DFT results

Q: What does rev-vdW-DF2 give for HfSnS$_{4}$ (space group C2/m) (remark: doubtful)?
A: The DOS within ~0.2 eV of E$_{F}$ is 0.088 states/eV per atom.

Task: estimate the LDA result for β-molybdenum monoboride.
Answer: DOS within ~0.2 eV of E$_{F}$ 0.440 states/eV per atom and mean Fermi speed 5.862 10⁵ m/s

Task: estimate the PBE result for HfVO$_{4}$ (space group P4/mmm).
Answer: DOS within ~0.2 eV of E$_{F}$ 0.288 states/eV per atom, spin polarisation near the Fermi level 100 % and maximum site-projected spin moment 1.241 μ_B

Q: What does LDA give for NiMo (space group P4/mmm)?
A: The DOS within ~0.2 eV of E$_{F}$ is 1.086 states/eV per atom and the mean Fermi speed is 3.958 10⁵ m/s.

Q: What does PBEsol give for Mn3Sn (space group P63/mmc)?
A: The DOS within ~0.2 eV of E$_{F}$ is 0.927 states/eV per atom, the spin polarisation near the Fermi level is 4.69 % and the maximum site-projected spin moment is 1.712 μ_B.
When Mn3Sn (P63/mmc) is measured, the ordered moment is 3 μB (hexagonal, AB-stacked breathing kagome, for Mn, neutron diffraction).

Q: What does r2SCAN give for CdSnN2 (space group P3m1) (at 3 GPa)?
A: The DOS within ~0.2 eV of E$_{F}$ is 0.143 states/eV per atom.

Task: estimate the PBEsol result for MgCuPCl (space group I$\bar{4}$m2).
Answer: DOS within ~0.2 eV of E$_{F}$ 0.465 states/eV per atom

Q: What does PBE give for Ti2GaC MAX phase (space group P63/mmc)?
A: The DOS within ~0.2 eV of E$_{F}$ is 0.343 states/eV per atom.

Q: What does PBE give for In$_{3}$Sb (space group Pmm2) (-3.6% biaxial strain in (100), no Poisson relaxation) (remark: doubtful)?
A: The DOS within ~0.2 eV of E$_{F}$ is 0.481 states/eV per atom, the mean Fermi speed is 7.755 10⁵ m/s and the strain energy per atom is 20.84 meV atom⁻¹.

Q: What does PBE give for WTiO$_{4}$ (space group Cmmm) (at p = 2 GPa)?
A: The DOS within ~0.2 eV of E$_{F}$ is 0.587 states/eV per atom.

Q: What does WC give for molybdenum mononitride (space group P6$_{3}$/mmc) (at the lattice parameters of NbN)?
A: The DOS within ~0.2 eV of E$_{F}$ is 0.908 states/eV per atom and the mean Fermi speed is 3.395 10⁵ m/s.

Task: estimate the BLYP result for ZnWO$_{3}$ (space group R$\bar{3}$c).
Answer: DOS within ~0.2 eV of E$_{F}$ 0.419 states/eV per atom

Task: estimate the RPBE result for AgCuSn$_{2}$ (space group Pnnm).
Answer: DOS within ~0.2 eV of E$_{F}$ 0.359 states/eV per atom

Q: What does PBE give for Si$_{2}$GeSn (space group P3m1) (uniaxial [11$\bar{2}$0] strain of +0.8%)?
A: The DOS within ~0.2 eV of E$_{F}$ is 0.048 states/eV per atom, the strain energy per atom is 0.517 meV atom⁻¹ and the uniaxial stress (tension positive) is 0.841 GPa.

Q: What does LDA give for Ag$_{4}$AsI (space group I4/mmm) (at the lattice parameters of Na$_{4}$AsI)?
A: The DOS within ~0.2 eV of E$_{F}$ is 0.329 states/eV per atom.

Task: estimate the PBE result for GeSn$_{4}$C (space group P3m1).
Answer: DOS within ~0.2 eV of E$_{F}$ 0.324 states/eV per atom

Q: What does PBE give for NaCl-type neodymium monosulfide (+2% biaxial strain in (001), no Poisson relaxation)?
A: The DOS within ~0.2 eV of E$_{F}$ is 1.708 states/eV per atom, the mean Fermi speed is 1.404 10⁵ m/s, the spin polarisation near the Fermi level is 83.49 %, the maximum site-projected spin moment is 3.247 μ_B, the strain energy per atom is 6.994 meV atom⁻¹ and the avg. in-plane stress (+ = tension) is 2.563 GPa.

Q: What does LDA give for Mg$_{4}$As$_{2}$S (space group P4/mmm)?
A: The DOS within ~0.2 eV of E$_{F}$ is 0.409 states/eV per atom.

Task: estimate the r2SCAN result for Re2AgGa (space group P4/mmm).
Answer: DOS within ~0.2 eV of E$_{F}$ 0.848 states/eV per atom and mean Fermi speed 4.562 10⁵ m/s

Task: estimate the r2SCAN+rVV10 result for Pt$_{3}$SSe$_{5}$ (space group P3m1).
Answer: DOS within ~0.2 eV of E$_{F}$ 0.156 states/eV per atom

Q: What does PBE give for titanium monosilicide (space group Cmmm) (-1.5% (001) biaxial strain)?
A: The DOS within ~0.2 eV of E$_{F}$ is 0.573 states/eV per atom, the strain energy per atom is 4.365 meV atom⁻¹ and the avg. in-plane stress (+ = tension) is -2.580 GPa.

Task: estimate the r2SCAN result for Ba2ZrNbO6 (space group P4/mmm).
Answer: DOS within ~0.2 eV of E$_{F}$ 0.225 states/eV per atom

Task: estimate the rev-vdW-DF2 result for HfReS$_{2}$Te$_{2}$ (space group P3m1) (at the lattice parameters of MoReS$_{2}$Te$_{2}$).
Answer: DOS within ~0.2 eV of E$_{F}$ 0.901 states/eV per atom

Q: What does LDA give for B2 LuAu (space group Pm-3m) (+3% biaxial strain in the (001) plane) (remark: doubtful: the k-mesh, or the interpolation on it, may be too coarse)?
A: The DOS within ~0.2 eV of E$_{F}$ is 0.510 states/eV per atom.